Q: What does PBEsol give for HgCdSTe (space group R3m)?
A: The atomic volume is 29.6 Å³/atom.

Task: estimate the r2SCAN result for In2ScAlO6 (space group I4/m) (at 4 GPa).
Answer: atomic volume 10.8 Å³/atom

Q: What does GFN1-xTB (tight binding) give for Al4P3As (space group I-42m) (+0.5% biaxial strain in the (001) plane)?
A: The atomic volume is 21.5 Å³/atom.

Task: estimate the MACE-MPA-0 (machine-learned potential) result for TaCl4 (space group P4/mcc).
Answer: atomic volume 28.4 Å³/atom
When TaCl4 (C2/m) is measured, the volume is 24.57 Å³/atom (diffraction).

Task: estimate the PBEsol result for Ga2Al2SbPAs2 (space group Aem2).
Answer: atomic volume 23.5 Å³/atom

Task: estimate the PET-OMat-S (machine-learned potential) result for CsHg4As3 (space group P4/mmm).
Answer: atomic volume 29.5 Å³/atom

Q: What does PET-OMat-S (machine-learned potential) give for CdSb-type ZnSb?
A: The atomic volume is 25.2 Å³/atom.
Measurements on ZnSb (Pbca) find a volume of 24.41 Å³/atom (diffraction).

Task: estimate the SevenNet-l3i5 (machine-learned potential) result for Co2Zn11 (space group I-43m).
Answer: atomic volume 13.9 Å³/atom
Experimentally, Co2Zn11 (I-43m) has a volume of 13.86 Å³/atom (296 K, diffraction).

Task: estimate the rVV10 result for Ag (space group C2/m) (+2.4% biaxial strain in the (001) plane).
Answer: atomic volume 18.3 Å³/atom
Experiment gives unstrained Ag (Fm-3m) a volume of 17.05 Å³/atom (293 K, diffraction).

Q: What does PBE give for GaAl5As6 (space group Pmm2) (-3% biaxial strain in the (001) plane)?
A: The atomic volume is 22.8 Å³/atom.

Q: What does PBEsol give for Ca2Ge (space group P63/mmc)?
A: The atomic volume is 25.7 Å³/atom.
Experiment gives Ca2Ge (P63mc) a volume of 31.39 Å³/atom (diffraction).

Task: estimate the PBEsol result for YInTeSe (space group R3m).
Answer: atomic volume 29.4 Å³/atom